Simulation summary

Mn$_6$CrTi$_5$ in No. 71, external pressure of 10 GPa
functional: DFT (PBEsol)
calculated energy band gap: 0.00 eV

PaAsTe in No. 129
functional: HSE06 hybrid DFT
calculated energy band gap: 0.00 eV

Co$_2$Cr$_2$VNb$_3$ in No. 65
functional: HSE06 hybrid DFT
calculated energy band gap: 0.00 eV

HfLu$_2$SrO$_6$ in No. 148, +2% (0001) biaxial strain
functional: r2SCANh
calculated energy band gap: 5.06 eV

Cd$_2$Mg$_2$RbKCs$_2$Sb$_4$ in No. 42, +1.2% strain applied along the [100] axis
functional: HSE06 hybrid DFT
calculated energy band gap: 0.78 eV

YbOCl in R-3m, -2% uniaxial strain along [11-20]
functional: HSE06+D3
remark: 4f levels left out
calculated energy band gap: 6.08 eV

InFe$_7$N$_2$ in No. 225, +1.5% (001) biaxial strain
functional: MS-PBEl
calculated energy band gap: 0.00 eV

NaMg2AlSeS3 in Cm, -1% biaxial strain in the (010) plane
functional: HSE06 hybrid DFT
calculated energy band gap: 4.16 eV

SnPb$_3$Te$_4$ in No. 12, +1% (001) biaxial strain
functional: M06-SX
calculated energy band gap: 0.94 eV

Sn$_2$Mn in No. 139
functional: r2SCAN meta-GGA
remark: not the ground state
calculated energy band gap: 0.00 eV

BiCa$_2$SbO$_6$ in No. 12, with the lattice vectors of Ba$_2$BiSbO$_6$
functional: HSE06@PBE
calculated energy band gap: 2.98 eV

C$_{16}$H$_{10}$ZnN$_4$O$_2$ in No. 2, uniaxial ε_[100] = +2.4%, ε$_⊥$ = 0
functional: HSE06+D3
calculated energy band gap: 3.53 eV

C20H24N4O10 in P-1
functional: CAM-B3LYP
calculated energy band gap: 5.89 eV

NCl in No. 216
functional: rMGGAC
calculated energy band gap: 0.00 eV

AlSn$_5$Co$_6$ in No. 65
functional: PBEsol+DMFT
calculated energy band gap: 0.00 eV

NiMoNb$_2$Ti$_2$ in No. 99, +3% (110) biaxial strain
functional: HSE06 hybrid DFT
calculated energy band gap: 0.00 eV

Co$_2$CuFeLa$_4$Ge$_8$ in No. 8, (001)-plane biaxial strain: -4.5%, cell clamped out of plane
functional: r2SCAN meta-GGA
calculated energy band gap: 0.00 eV

PtPdCaGe$_2$ in No. 119
functional: HSE06 hybrid DFT
calculated energy band gap: 0.00 eV

Ti$_2$Nb$_3$Ta$_2$ in No. 166, with the lattice vectors of Ta$_2$W$_3$Ti$_2$
functional: HISS
calculated energy band gap: 0.00 eV

P$_2$Te$_3$ in No. 12
functional: r2SCAN meta-GGA
calculated energy band gap: 0.00 eV

sillimanite (Al$_2$SiO$_5$) in No. 62
functional: AM05
calculated energy band gap: 5.15 eV
measured: band gap = 9.1 eV (single crystal, XPS valence edge plus core-level electron energy loss onset)

1T-SiTe2 in P-3m1, -2.4% uniaxial strain along [1-100]
functional: HSE06+D3(BJ)
calculated energy band gap: 0.00 eV

GaCdSbS in No. 160
functional: DFT (PBEsol)
remark: doubtful: the gap is so narrow that the bands may be crossed or inverted
calculated energy band gap: 0.09 eV

In$_2$Cu$_2$PtCoZr$_2$ in No. 115
functional: HISS
calculated energy band gap: 0.00 eV